First-principles data

1. ordered Hg0.25Cd0.75Te (110) surface (space group I-42m, tetragonal): band alignment in G0W0 (on r2SCAN's bands) G0W0 ionization potential 6.12 eV, electron affinity χ of the lowest-energy surface from G_0W_0 4.85 eV
2. AlB2-type zirconium diboride: r2SCAN rigidity modulus 238 GPa, Young's modulus (Y) 538 GPa; vs measured: shear modulus = 220 GPa (ceramic), Young's modulus = 489 GPa (AlB2 type (C32), ceramic, 99.8% dense)
3. lithium borocarbide (LiBC) (space group P63/mmc, hexagonal): r2SCAN formation energy -0.45 eV atom⁻¹
4. Mg2MnNb2O8 (space group C2/c, monoclinic): r2SCAN+U theoretical density 4.68 g/cc, decomposition energy (negative if stable) 4 meV atom⁻¹
5. Ag4O3 (space group I41/amd, tetragonal): r2SCAN formation energy -0.14 eV atom⁻¹
6. LaGaSn (space group P3m1, trigonal): r2SCAN+rVV10 magnetic moment 0.00 μB per atom
7. SrCa4Au2O8 (space group I4/mmm): the study of doping limits (r2SCAN, against HSE06's band edges) p-type dopability limit above the valence band edge 1.24 eV
8. Sr4Nb5O15 (20-1) surface (space group C2/m, monoclinic): r2SCAN ΔE_ads of undissociated CH4 at the r²SCAN level -0.28 eV
9. SrCo2(AsO4)2 (space group P-1, triclinic): r2SCAN+U rigidity modulus 36 GPa, Young's modulus (Y) 92 GPa
10. Bi28Mo2O47 (space group P1, triclinic): r2SCAN with spin-orbit coupling r2SCAN Rashba fraction of the CBM spin texture 30 %, fraction of the CBM spin texture along a single axis (r2SCAN) 99 %, r2SCAN overall share of conduction-band-edge spins along a single axis 83 %, valley splitting energy at the top of the valence band with the r2SCAN meta-GGA 0.000 meV
11. magnesium orthosilicate (Mg2SiO4) (space group Fd-3m, cubic): r2SCAN0 atomic volume 9.2 Å3/atom; vs measured: volume = 9.36 Å³/atom (diffraction)
12. As2P2S7 (space group P21/c, monoclinic): HSE06 computed energy band gap 3.29 eV
13. As3Te4 (0001) surface (space group R-3m, rhombohedral): r2SCAN+D4 surface energy 0.17 J/m^2
14. BaGeTeO6 (space group P312, trigonal): r2SCAN magnetic moment 0.00 μB per atom
15. Sm2O2Te (space group I4/mmm, tetragonal): r2SCAN+rVV10 (remark: 4f moments left out) magnetic moment 0.00 μB per atom
16. VMo7S16 (space group P-6m2, hexagonal): r2SCAN+rVV10 formation energy -0.99 eV atom⁻¹